With HSE03, we obtain for CsKClI (P4/mmm, No. 123) (remark: doubtful: it includes the strain energy of another functional's geometry) an energy of mixing from K2ClI and Cs2ClI in the P4/mmm structure of 42.37 meV/atom.
Calculations on the (100) surface of NbTi (Cmmm, No. 65) (6.4 Å film) with PBEsol yield a surface energy of 2.2 J/m2.
Calculations on BN (P-6m2, No. 187) with rVV10 yield a volume of 9 Å³/atom. In experiments on BN (F-43m), the volume is 5.91 Å³/atom (diffraction).
With r2SCAN, we obtain for a neutral H interstitial in rock-salt InN (Fm-3m) (32-atom cell, N-rich) (remark: doubtful) a defect formation energy of 1.6 eV.
Calculations on Mo on the Zr site (Mo_Zr) in Zr₂CN (R-3m, No. 166) (1 in 14) with PBEsol yield a lattice constant a of 3.247 Å, a lattice constant c of 15.94 Å, a mean distance from the doped site to its 6 nearest neighbours of 2.279 Å and a change in volume per atom of -1.370 %.
With MS2, we obtain for the (010) surface of SiGe₂N₄ (P2₁/m, No. 11) (7.6 Å film) (remark: doubtful: it includes the strain energy of another functional's geometry) a surface energy of 2.4 J/m2.
Calculations on the (110) surface of TaNO (C2/m, No. 12) (3.7 Å film) with LDA (remark: doubtful: it includes the strain energy of another functional's geometry) yield a surface energy of 1.1 J/m2.
Calculations on vanadium on the W site in WReO₆ (P4/mmm, No. 123) (1 in 4) with PBEsol yield a lattice constant a of 5.336 Å, a lattice constant c of 3.764 Å, a mean distance from the doped site to its 6 nearest neighbours of 1.881 Å and a change in volume per atom of -1.349 %.